First-principles data

- Al2NP (P3m1): PBEsol+D3(BJ) elastic constant C44 45.99 GPa, Poisson's ratio (Hill average) 0.301, Vickers hardness (empirical estimate) 8.119 GPa, longitudinal speed of sound in a polycrystal 8.238 km/s, transverse speed of sound in a polycrystal 4.398 km/s, elastic Debye temperature 596.1 K
- AlVC2 (P3m1): PET-OMat-S (machine-learned potential) elastic constant C44 69.68 GPa
- ScYN2 (P4/mmm): LDA elastic constant C44 144.0 GPa, Poisson's ratio (Hill average) 0.201, longitudinal speed of sound in a polycrystal 8.593 km/s, transverse speed of sound in a polycrystal 5.254 km/s, elastic Debye temperature 743.1 K
- Hg6S5Se (P3m1): PBEsol elastic constant C44 12.90 GPa, Poisson's ratio (Hill average) 0.379, longitudinal speed of sound in a polycrystal 3.189 km/s, transverse speed of sound in a polycrystal 1.409 km/s, elastic Debye temperature 159.9 K
- Co2PdSi6 (P-3m1): PET-OMat-S (machine-learned potential) elastic constant C44 55.49 GPa
- Ba2SnPbO6 (P4/mmm): MACE-MPA-0 (machine-learned potential) elastic constant C44 59.01 GPa
- LaPt2Si (R-3m): PET-OMat-S (machine-learned potential) elastic constant C44 20.85 GPa, Poisson's ratio (Hill average) 0.377, longitudinal speed of sound in a polycrystal 3.767 km/s, transverse speed of sound in a polycrystal 1.673 km/s, elastic Debye temperature 205.2 K; vs measured: LaPt2Si (Cmcm): Debye temperature = 225 K (polycrystal, calorimetric, low-temperature specific heat)
- YCo4Ni (P-6m2): SevenNet-0 (machine-learned potential) elastic constant C44 55.25 GPa
- ZrSiN2 (P4/mmm): MACE-MPA-0 (machine-learned potential) elastic constant C44 4.61 GPa, Poisson's ratio (Hill average) 0.404
- LiAgF2 (P4/mmm): SevenNet-0 (machine-learned potential) elastic constant C44 14.38 GPa, Poisson's ratio (Hill average) 0.411, longitudinal speed of sound in a polycrystal 3.818 km/s, transverse speed of sound in a polycrystal 1.484 km/s, elastic Debye temperature 209.2 K
- ZnHg4S5 (I-4m2): PBEsol elastic constant C44 27.00 GPa, Poisson's ratio (Hill average) 0.369, longitudinal speed of sound in a polycrystal 3.512 km/s, transverse speed of sound in a polycrystal 1.598 km/s, elastic Debye temperature 185.9 K
- LiCaZn2 (F-43m): RPBE elastic constant C44 18.59 GPa, Poisson's ratio (Hill average) 0.378, longitudinal speed of sound in a polycrystal 4.274 km/s, transverse speed of sound in a polycrystal 1.895 km/s, elastic Debye temperature 238.8 K